Formula  Space group  System  Method  Remark  Result  measured
CaMgPH  R-3m  -  DFT-HSE06  -  theoretical smallest direct gap 3.161 eV; hole mass (harmonic mean over directions) 0.413 m_e  -
cubic perovskite BaNbO3  -  -2% biaxial strain in the (110) plane  DFT-r2SCAN  -  density 6.865 g/cm³; mean distance to the nearest neighbour 2.191 Å; shortest distance from Nb to its first shell of neighbours 2.009 Å; longest distance from Nb to its first shell of neighbours 2.047 Å; strain normal to the (110) plane 1.702 %  -
V3Al  Cmcm  -  HISS+SOC  -  density of states within about 0.2 eV of the Fermi level 0.214 states/eV per atom  -
SrLi2O2  I4_1/amd  -  GW (G0W0 from r2SCAN)  -  theoretical band gap 5.06 eV  -
Al4SnSiSe2  I-4  -  mBEEF  -  theoretical band gap 1.37 eV  -
Cr3Mo3Si2  R-3  at 2.5 GPa  DFT-r2SCAN  -  change in volume -0.930 %  -
InB6Sb7  R3  -  DFT-r2SCAN  -  hole mass (harmonic mean over directions) 0.183 m_e  -
CdHgZn2S4  Pm  -  GW (G0W0 from PBEsol)  -  theoretical band gap 1.76 eV  -
LaScO3  R-3c  on the lattice of LaAlO3  DFT-PBEsol  -  electron effective mass 0.87 m_e  -
Si2H12B2N2  P2_1/c  -  DFT (LDA)  -  hole mass (harmonic mean over directions) 2.439 m_e  -
CaAg2S2  P-3m1  at 20 GPa  r2SCAN+rVV10  -  volume 16.9 Å³/atom  -
RbPrS2  R-3m  +1.5% biaxial strain in the (0001) plane, other dimensions held  PBEsol+U+SOC  doubtful: the run may have ended in a false, metastable or unconverged electronic or spin state  magnetic moment 0.49 μB/atom  -
stannite Cu2ZnSiTe4  -  -  DFT-HSE06  -  theoretical smallest direct gap 1.111 eV  band gap = 1.47 eV (stannite, 300 K, direct)
Cd3MgSe4  R3m  -  GW (G0W0 from r2SCAN)  -  theoretical smallest direct gap 1.947 eV  -
MoCo5Pt6  Immm  -  DFT-PBEsol  -  density of states within about 0.4 eV of the Fermi level 1.148 states/eV per atom; spin polarisation near the Fermi level -52.92 %; largest spin moment on one atom 1.851 μB  -
Y2GaAl  P4/mmm  -  DFT-PBEsol  -  lowest optical phonon at the zone centre (negative if imaginary) 111.6 cm⁻¹  -
C3NH5Cl  -  2D sheet  HSEsol  -  theoretical smallest direct gap 5.588 eV  -
Rb2SrSn2S4  C2/m  +2% biaxial strain in the (001) plane, other dimensions held  GW (G0W0 from HSE06)  -  theoretical smallest direct gap 2.102 eV  -
Ag3CuSe2  R32  -1.5% biaxial strain in the (11-20) plane, other dimensions held  PET-OMAD-S (machine-learned potential)  -  energy relative to the unstrained cell 4.918 meV/atom; mean in-plane stress, positive in tension -2.730 GPa  -
PbTiO3  R-3c  -  DFT-HSE06  -  volume 12.1 Å³/atom  PbTiO3 (P4mm): volume = 12.63 Å³/atom (diffraction)
cubic CaSnO3  -  -  DFT-PBEsol  -  volume 13.0 Å³/atom  volume = 10.97 Å³/atom (diffraction)
YPdAl5  P4/mmm  -0.5% uniaxial strain along [100]  DFT-HSE06  -  volume 18.1 Å³/atom  -
Ti2Nb2C3  R-3m  -  OFR2  -  formation energy -0.82 eV/atom  -
Ti3Ni2Zn  P4/mmm  -  PET-OMat-S (machine-learned potential)  -  lowest optical phonon at the zone centre (negative if imaginary) 95.56 cm⁻¹  -